{"formula": "AlPSiS", "case": "neutral S on the P site (S_P) in a sheet, vs. pure elements, 48 atoms/cell", "xc": "hybrid DFT (HSE06)", "remark": "doubtful: it includes the strain energy of another functional's geometry", "formation energy E_f [eV]": 0.74}
{"formula": "ordered Sn0.125Ge0.25Si0.625", "sg": "Amm2", "xc": "hybrid DFT (HSE06)", "calculated largest energy gap near the Fermi level [eV]": 0.318, "calculated energy of the lowest unoccupied state relative to the highest occupied state [eV]": 0.318}
{"formula": "Ca2BiSb", "sg": "R3m", "case": "neutral Bi self-interstitial (Bi_i), vs. pure elements, 32 atoms/cell", "xc": "r2SCAN+SOC", "remark": "doubtful: it includes the strain energy of another functional's geometry", "formation energy E_f [eV]": 1.11}
{"formula": "VMo4GeSi2", "sg": "I4/mcm", "case": "(101) facet, thickness t = 6.5 Å", "xc": "HSEsol", "remark": "doubtful: it includes the strain energy of another functional's geometry", "surface energy γ [J m⁻²]": 2.56}
{"formula": "Ga8P2As4BiSb", "sg": "I-42m", "xc": "GW (G₀W₀@r2SCAN)", "calculated electronic band gap [eV]": 0.98}
{"formula": "V9Mo2", "sg": "C2/m", "xc": "DFT (r2SCAN)", "D(E) averaged from about 0.4 eV below to about 0.4 eV above E_F [states/eV per atom]": 1.293}
{"formula": "MgPt2Zn2Ga2", "sg": "R-3m", "case": "neutral Mg on the Ga site (Mg_Ga), vs. pure elements, 28 atoms/cell", "xc": "DFT (r2SCAN)", "formation energy E_f [eV]": -0.14}
{"formula": "V5Mo", "sg": "P-3m1", "case": "neutral vanadium on the Mo site, supercell of 36 atoms", "xc": "hybrid DFT (HSE06)", "D(E) averaged from about 0.4 eV below to about 0.4 eV above E_F [states/eV per atom]": 1.094}
{"formula": "Ca2MgPt2", "sg": "Immm", "case": "(100) facet, thickness t = 6.4 Å", "xc": "DFT-PBEsol", "surface energy γ [J m⁻²]": 1.13}
{"formula": "HfAuIn", "sg": "P-6m2", "case": "Ag atom occupying an Au lattice site (Ag_Au), 1/12 substitution", "xc": "DFT (r2SCAN)", "ΔE_sub [eV]": 0.67}
{"formula": "TaW3Se8", "sg": "Imm2", "xc": "vdW-DF2", "D(E) averaged from about 0.4 eV below to about 0.4 eV above E_F [states/eV per atom]": 0.298}
{"formula": "ordered Cs1.5Na1.5As", "sg": "R-3m", "case": "neutral Na vacancy (V_Na), vs. pure elements, 32 atoms/cell", "xc": "DFT (r2SCAN)", "formation energy E_f [eV]": 1.20}
{"formula": "TiTaMo3", "sg": "Fmm2", "case": "(110) surface, 10.4 Å film", "xc": "hybrid DFT (HSE06)", "electron work function [eV]": 3.86}
{"formula": "AgCdGaSe3", "sg": "Cc", "xc": "hybrid DFT (HSE06)", "calculated electronic band gap [eV]": 0.99}
{"formula": "ordered Ga0.375Al0.625P0.5As0.5", "sg": "R3m", "case": "neutral Al on the Ga site (Al_Ga) (next to 1 As and 3 P), supercell of 48 atoms", "xc": "DFT (r2SCAN)", "mean outward NN displacement Δr around the defect [angstrom]": 0.000, "maximum change in position of a host atom [angstrom]": 0.003}
{"formula": "TiMo2Al", "sg": "F-43m", "case": "(110) facet, thickness t = 6.6 Å", "xc": "DFT-PBEsol", "D(E) averaged from about 0.2 eV below to about 0.2 eV above E_F [states/eV per atom]": 0.819}
{"formula": "TiSb", "sg": "P213", "measured": "TiSb (P63/mmc): formation enthalpy -126.6 kJ/mol (powder, 298 K, high-temperature direct synthesis calorimetry)", "xc": "vdW-DF-C09", "remark": "doubtful: it includes the strain energy of another functional's geometry", "E_f [eV atom⁻¹]": -0.52}
{"formula": "YRhCd4", "sg": "F-43m", "xc": "PBEsol+DMFT", "max. long-lived d moment (PM state) [μB]": 0.024, "highest instantaneous on-site magnetic moment of the d electrons [μB]": 1.117, "quasiparticle mass renormalisation": 1.053}
{"formula": "AgGaS2", "sg": "P3m1", "measured": "AgGaS2 (I-42d): band gap 2.7 eV (300 K, thermal gap)", "xc": "hybrid DFT (HSE06)", "calculated electronic band gap [eV]": 1.84}
{"formula": "CdInGaGeN4", "sg": "I-4", "xc": "BLYP+D3", "conduction-band effective mass [m_e]": 0.06}
{"formula": "Hf2Zr7", "sg": "P-62m", "case": "(10-10) facet, thickness t = 22.4 Å", "xc": "WC", "electron work function [eV]": 3.58}
{"formula": "HfGe3Si2N8", "sg": "C2/m", "case": "C atom occupying a N lattice site (C_N) (next to 1 Ge, 1 Hf and 2 Si), 1/16 substitution", "xc": "DFT-PBEsol", "net spin magnetic moment per cell [μB]": 0.916, "maximum local spin moment [μB]": 0.193}
{"formula": "V2CSi", "sg": "P63/mmc", "case": "neutral C-on-Si antisite, 32-atom cell, from the pure elements", "xc": "optB86b-vdW", "remark": "doubtful: it includes the strain energy of another functional's geometry", "formation energy E_f [eV]": 2.51}
{"formula": "TaPd3", "sg": "Pmmn", "case": "(001) surface, 4.8 Å film", "xc": "EAM (force field)", "surface energy γ [J m⁻²]": 1.32}